Calculations on Mg3GeS4 (I-42m) (keeping the Mg3GeSe4 lattice) with DD-r2SCANH yield a computed energy gap of 2.99 eV.
Calculations on PdV2SrS8 (P-3) with SOGGA11 yield a computed energy gap of 0.55 eV.
Calculations on BNbO4 (I-4) with SCAN yield a computed energy gap of 4.98 eV.
With sX-LDA, we obtain for ordered PtS0.5Se1.25Te0.25 (P3m1) (+1.5% biaxial strain parallel to (0001)) a computed energy gap of 0.00 eV.
With DD-r2SCANH, we obtain for Be2CdHgSe4 (I-4) a computed energy gap of 2.50 eV.
With HSE12s+SOC, we obtain for ordered PbSnSe0.5Te1.5 (R3m) (remark: doubtful: the gap is so narrow that the bands may be crossed or inverted) a computed energy gap of 0.08 eV.
With HSE06, we obtain for BaAsF (Cmcm) a computed energy gap of 0.00 eV.
With HSE06, we obtain for ordered Na0.5Li0.5KS (C2) a computed energy gap of 3.33 eV.
With M08-HX, we obtain for ordered HgS0.4Se0.6 (R3m) (keeping the Cd5S2Se3 lattice) a computed energy gap of 2.24 eV.
With r2SCAN, we obtain for Pb3Sn3Si2 (P3m1) (+0.5% biaxial strain parallel to (0001)) a computed energy gap of 0.00 eV.
Calculations on ordered SrBr1.75Cl0.25 (Pm) with DD-RSH-CAM yield a computed energy gap of 7.40 eV.
With HSE06, we obtain for Ni2Ge (P63/mmc) (-2% biaxial strain in the (0001) plane) a computed energy gap of 0.00 eV.
With r2SCAN+D3(BJ), we obtain for ZnCdAt4 (P2221) (+3.6% shear strain between [010] and [001]) a computed energy gap of 2.02 eV.
With evGW0@r2SCAN, we obtain for CaAgAsS4 (I-4) a computed energy gap of 3.25 eV.
With optB86b-vdW, we obtain for Zn2Ni3CoSc6 (I4mm) (-0.8% biaxial strain parallel to (001)) a computed energy gap of 0.00 eV.
With HSE06, we obtain for NbSiP (P4/nmm) a computed energy gap of 0.00 eV.
Calculations on 4H-silicon carbide (-1.5% biaxial strain parallel to (11-20)) with HSE06 yield a computed energy gap of 3.04 eV. As measured, unstrained SiC (4H polytype, P63mc) has a band gap of 3.26 eV.
Calculations on Zr2WTaC4 (P2/m) with HISS+SOC yield a computed energy gap of 0.00 eV.
With TASK, we obtain for rutile germanium dioxide (under uniaxial strain of +2% in the [001] direction, other dimensions fixed) a computed energy gap of 2.74 eV. Experimentally, unstrained GeO2 (rutile, P42/mnm) has a band gap of 4.68 eV (10 K, optical absorption).
With HSE06, we obtain for SnPb3Se4 (C2/m) a computed energy gap of 0.46 eV.
With MS2, we obtain for MgCu2GeTe4 (I-42m) (at 8 GPa) a computed energy gap of 0.46 eV.
With PBEsol, we obtain for Mg4Sb2O (I4/mmm) a computed energy gap of 0.15 eV.
Calculations on silver thiophosphate (Pmn21) (+0.5% biaxial strain parallel to (100)) with r2SCAN+D4 yield a computed energy gap of 1.60 eV. Experiment gives unstrained Ag3PS4 (Pmn21) an optical gap of 2.43 eV (at room temperature, by diffuse reflectance).
Calculations on Na8Se3S (Pm-3m) with HSE06 yield a computed energy gap of 3.14 eV.